formula	space group	case	functional	volume per atom [Å³/atom]	measured
LiRuS3	R-3	-	SevenNet-l3i5 (machine-learned potential)	17	-
Fe3PtNi4	C2/m	-	PET-OMat-S (machine-learned potential)	12	-
MoCo4Pt	F-43m	(001)-plane biaxial strain: +2%	EAM (force field)	13	-
Ga5Al2P4Sb3	R3m	(10-10)-plane biaxial strain: -2.4%	DFT (PBEsol)	23	-
Ni5Cu3In4	P3m1	-	DFT (r2SCAN)	14	-
beta-manganese(II) pyrovanadate	C2/m	(001)-plane biaxial strain: -1.6%	PET-OMat-S (machine-learned potential)	13	unstrained Mn2V2O7 (C2/m): volume 12.85 Å³/atom (diffraction)
MnPt7	Cmmm	(001)-plane biaxial strain: -0.75%	SevenNet-l3i5 (machine-learned potential)	15	-
FeCo3Au3	R3m	-	DFT (PBEsol)	14	-